First-principles data

Calculations on C₂TaZr (P4/mmm, No. 123) ((001) in-plane biaxial strain of -0.8%) with PBE yield a computed band gap of 0.0 eV.

With PET-OMat-S (machine-learned potential), we obtain for CoAg2Al5 (P-3m1) a lowest optical phonon at the zone centre (negative if imaginary) of 41.01 cm⁻¹.

With PBE, we obtain for ordered LiAlSi₀.₅Ge₁.₅O₆ (P1, No. 1) a hole mass (harmonic mean over directions) of 2.401 m_e.

Experiment gives CaO3Sn (Pm-3m) at ambient pressure a volume of 10.97 Å³/atom (diffraction). With PET-MAD-S 1.6 (machine-learned potential), we obtain for cubic perovskite CaO₃Sn (Pm3̄m, No. 221) (under 1.5 GPa pressure) a volume of 13 Å³ per atom.